DFT results

* tetragonal CHf4N2 (space group I4/mmm): WC calculated band-gap energy 0.00 eV
* InGa3N4 (space group P-43m): DFT-HSE06 calculated band-gap energy 2.20 eV; vs measured: In0.25Ga0.75N (alloy, wurtzite, P63mc): band gap 2.71 eV (film, spectroscopic ellipsometry)
* orthorhombic Hf2N3Nb(001) (space group Immm), 19.0 Å thick film: rVV10 calculated band-gap energy 0.00 eV
* α-tin selenide (space group Pnma), two-dimensional crystal, N = 3 layers: HSE06@PBE calculated band-gap energy 1.20 eV; vs measured: SnSe (alpha phase monolayer, staggered black-phosphorus type, Pnma): band gap 2.12 eV (monolayer, film, 4.2 K, scanning tunneling spectroscopy)